First-principles data

* K2Sn2CTe(11-20) in #156, thickness t = 3.8 Å: DFT (PBEsol) density of states within about 0.2 eV of the Fermi energy 0.655 states/eV per atom
* Mg2SSe(11-20) in #160, thickness t = 4.1 Å: r2SCAN meta-GGA (remark: doubtful: it includes the strain energy of another functional's geometry) specific surface energy 0.49 J/m^2
* GeBi2Se4 in #160, point defect Li_Ge, substituted fraction x = 1/4: DFT-LDA (remark: doubtful: it includes the strain energy of another functional's geometry) substitutional energy -1.12 eV
* wurtzite GaP: HSE06@PBE calculated lowest direct band-gap energy E_dir 2.160 eV [expt.: GaP (P63mc): band gap = 2.19 eV (nanostructure, film, 10 K, photoluminescence excitation)]
* In2GaAl3P6 in #157: GFN1-xTB (tight binding) bulk modulus 70 GPa
* Na3Bi in Fm-3m, (110) surface, 16.1 Å film: DFT (PBEsol) workfunction 3.31 eV
* Au5Sn in #155, point defect Cu_Au (next to 9 Au and 3 Sn), 20% Cu-doped: r2SCAN meta-GGA a-axis length 5.033 Å, unit-cell edge length c 14.33 Å, average of the 12 shortest interatomic distances from the doping site 2.907 Å, atomic volume change ΔΩ/Ω0 -5.144 %
* MgPbO2 in #99, 2D sheet, 2-layer: PBE+D3(BJ) energy of cleavage 0.36 J/m^2
* Ge-III(001), 5.3 Å thick hydrogen-passivated film: DFT (PBE) electron affinity 3.35 eV
* Ca6As3BrCl2 in P31m: DFT (PBEsol) volumetric mass density 2.872 g/cm³, mean nearest-neighbour (NN) spacing 2.818 Å, a-axis length 7.491 Å, unit-cell edge length c 7.330 Å, average bond length from Cl to its 4 closest atoms 2.919 Å, average bond length from Br to its 4 closest atoms 2.992 Å
* RuNiAl3 in I4mm, (110) surface, 4.3 Å film: r2SCAN meta-GGA density of states within about 0.2 eV of the Fermi energy 0.534 states/eV per atom
* Sr4MgZnN4 in Cmmm, neutral Sr vacancy (site 2 of 2), 30-atom cell: r2SCAN meta-GGA average outward movement of the atoms coordinating the defect site 0.213 Å, maximum host-atom displacement Δr_max 0.242 Å